Computed values

InTe [No. 225], -1.2% uniaxial strain along [111]; PBEsol; mean atomic volume 28.8 Å³/atom; vs experiment: unstrained InTe (Fm-3m): volume 29.22 Å³/atom (diffraction)
Cs2NaCrF6 [No. 225]; LDA; magnetic moment per atom 0.30 μB per atom
Nb5W4 [I4/mmm], -1.5% biaxial strain in the (001) plane, other dimensions held; r2SCAN; D(E) averaged from about 0.2 eV below to about 0.2 eV above EF 0.744 states/eV per atom; energy relative to the unstrained structure 13.84 meV atom⁻¹; mean in-plane stress (negative in compression) -8.443 GPa
Ta4CoNi [No. 67]; MS-B86bl; D(E) averaged from about 0.4 eV below to about 0.4 eV above EF 0.898 states/eV per atom
W2MnPtNi2 [No. 99], +0.8% biaxial strain in the (100) plane; PBEsol+DMFT; largest long-lived d-shell local moment in the paramagnetic state 2.793 μB; largest instantaneous d-electron local moment 3.177 μB
CO2 [No. 136], at 1.5 GPa; LDA; lowest zone-centre optic mode frequency (negative when imaginary) 155.5 cm⁻¹
Cu3Au-type TiIr3, at 2 GPa; r2SCAN; bulk modulus K 329 GPa
Na3BrI2 [Cm]; PBEsol; a-axis lattice constant 8.360 angstrom; b-axis lattice constant 14.68 angstrom; c 4.861 angstrom; density 2.755 g/cc; ⟨dNN⟩ 2.901 angstrom
Ga5AlP2Sb4 [No. 5], -1.6% biaxial strain in the (001) plane; r2SCAN; longest P–neighbour distance in the first coordination sphere 2.396 angstrom; strain along the (001) plane normal 1.347 %
CsGeS3 [No. 2], on the lattice of CsSnS3; PBEsol; ⟨dNN⟩ 2.484 angstrom; avg. NN distance at the Ge site (5 neighbors) 2.392 angstrom
Ti4FeAu3 [No. 123]; MACE-MPA-0 (machine-learned potential) (remark: without LO-TO splitting); highest Γ-point phonon frequency 268 cm⁻¹
Ni3AuSn2Sb [Cm]; MACE-MPA-0 (machine-learned potential); isotropic shear modulus μ (Hill approximation) 36.05 GPa; VRH Young's modulus 96.02 GPa; Poisson's ratio (Voigt–Reuss–Hill average) 0.332; longitudinal wave velocity of the polycrystalline aggregate 3.828 km s⁻¹; transverse acoustic velocity vT in polycrystalline form 1.921 km s⁻¹; Debye temperature from elastic wave velocities 245.8 K
MnCo5Ga6 [No. 65]; optPBE-vdW; magnetic moment per atom 0.05 μB per atom
TaCoSi [No. 63]; r2SCAN; D(E) averaged from about 0.2 eV below to about 0.2 eV above EF 0.548 states/eV per atom; isotropic shear modulus μ (Hill approximation) 151.7 GPa; VRH Young's modulus 379.0 GPa; energy relative to the Pnma phase 83.34 meV atom⁻¹; Poisson's ratio (Voigt–Reuss–Hill average) 0.249; longitudinal wave velocity of the polycrystalline aggregate 6.331 km s⁻¹
C10H8N2O2S [No. 2]; r2SCAN+D3(BJ); formation energy -0.10 eV atom⁻¹
simple cubic P; SCAN+rVV10; mean atomic volume 14.2 Å³/atom; vs experiment: P (Cmce): volume 19.03 Å³/atom (293 K, diffraction)
ZrNi2Si2 [No. 139]; r2SCAN; D(E) averaged from about 0.2 eV below to about 0.2 eV above EF 0.548 states/eV per atom
Ag2CuAl3 [No. 156]; EAM (force field) (remark: doubtful: it relaxed to a cell whose proportions differ from the given one's by over 8%); mean atomic volume 16.1 Å³/atom
V2Cr2Al5 [No. 71], -1% biaxial strain in the (001) plane; r2SCAN; D(E) averaged from about 0.2 eV below to about 0.2 eV above EF 0.521 states/eV per atom; spin polarization near EF -28.90 %; largest atomic spin magnetic moment 3.118 μB; energy relative to the unstrained structure 7.771 meV atom⁻¹; mean in-plane stress (negative in compression) -2.731 GPa
In3AlAs4 [No. 8], P1 order with 46% unlike pairs; MACE-MPA-0 (machine-learned potential); mean atomic volume 28.0 Å³/atom
Al8N2AsP3Sb2 [No. 5], on the lattice of Ga8N2AsP3Sb2; GW (G₀W₀@HSE06); theoretical direct gap Eg,dir 1.872 eV; median of the energy distribution of optical transitions 5.291 eV
wolframite-type NiMoO4 [No. 13], +1.6% uniaxial strain along [010], other dimensions held; PBEsol+U; magnetic moment per atom 0.33 μB per atom
AgC6F5 [No. 63], +2.25% shear strain between [001] and [100]; GW (G₀W₀@r2SCAN); theoretical direct gap Eg,dir 5.486 eV
Ag2Si3 [No. 194]; PET-OMAD-S (machine-learned potential); mean atomic volume 17.8 Å³/atom
BeCd4S5 [I-4], +2.25% biaxial strain in the (001) plane; HSE06; mean atomic volume 23.1 Å³/atom
La2Mn2CGe2 [C2/m]; PBEsol+DMFT; largest long-lived d-shell local moment in the paramagnetic state 0.710 μB; largest instantaneous d-electron local moment 2.106 μB; mass enhancement factor 1.576
C9Fe3O9Te2 [No. 2], at 1.5 GPa; r2SCAN+rVV10+SOC (remark: doubtful); electron effective mass 3.91 m0
FeB-type TiSi [No. 62]; LAK; D(E) averaged from about 0.2 eV below to about 0.2 eV above EF 0.262 states/eV per atom
C12H14Ru [P212121], at 1.5 GPa; rVV10 (remark: without LO-TO splitting); highest Γ-point phonon frequency 3133 cm⁻¹
rhombohedral S, +2.25% biaxial strain in the (0001) plane; PET-OMAD-S+D3(BJ) (machine-learned potential) (remark: doubtful: it relaxed to a cell whose proportions differ from the given one's by over 8%); energy relative to the unstrained structure 3.159 meV atom⁻¹; mean in-plane stress (negative in compression) 1.099 GPa
Ba2Ag2ZnO2Te2 [No. 139]; r2SCAN; theoretical direct gap Eg,dir 0.361 eV
Sr2CuFeO3Se [No. 129]; PBEsol; D(E) averaged from about 0.4 eV below to about 0.4 eV above EF 0.385 states/eV per atom; spin polarization near EF -64.32 %; largest atomic spin magnetic moment 3.474 μB; vs experiment: ordered moment 4.07 μB (for Fe, 1.5 K, neutron powder diffraction)